Calculated properties

KTe (Pbam) by DFT (PBEsol) => atomic volume 34 Å3/atom [expt.: KTe (P63/mmc): volume 42.70 Å³/atom (diffraction)]
C10H10Br4 (P21/c, No. 14), at p = 4 GPa by rVV10 => atomic volume 11 Å3/atom [expt.: C10H10Br4 (P21/c) at ambient pressure: volume 12.87 Å³/atom (298 K, diffraction)]
Ni2RuCo (Pmm2, No. 25), Pmm2-ordered by DFT (PBEsol) => atomic volume 11 Å3/atom
Pb5MgSe3Te3 (P3m1), -4.5% biaxial strain in the (11-20) plane by GFN1-xTB (tight binding) => atomic volume 26 Å3/atom
C2N2Te (Cmce, No. 64), at p = 4.5 GPa by HSE06+D3 => atomic volume 18 Å3/atom
SrWO4 (I41/amd) by r2SCAN meta-GGA => atomic volume 17 Å3/atom
ZrSn2O4 (P42/mbc, No. 135) by r2SCAN+D3(BJ)-ATM => atomic volume 17 Å3/atom
BeCd2SSe2 (Cm) by PET-OMat-S+D3(BJ) (machine-learned potential) => atomic volume 23 Å3/atom
Mo3Ru4 (I4/mmm, No. 139) by r2SCAN meta-GGA => atomic volume 15 Å3/atom
MoNb2TaC4 (P1, No. 1), Cm-ordered by r2SCAN meta-GGA => atomic volume 11 Å3/atom
MnY3O (P4/mbm, No. 127) by r2SCAN meta-GGA => atomic volume 22 Å3/atom
Nb2TaTi3GeSi2 (Ima2, No. 46) by PET-OMAD-S (machine-learned potential) => atomic volume 16 Å3/atom